When GeSi4C5 (R3m) is calculated with GFN1-xTB (tight binding) (remark: without LO-TO splitting), the highest-frequency Γ mode without LO–TO splitting is 773 1/cm.

We ran PET-OMAD-S (machine-learned potential) on NaCl-type AgI (remark: without LO-TO splitting) and found that its highest-frequency Γ mode without LO–TO splitting is 70 1/cm. As measured, AgI (P63mc) has a highest zone-centre phonon of 112 cm⁻¹ (nanostructure, Raman scattering).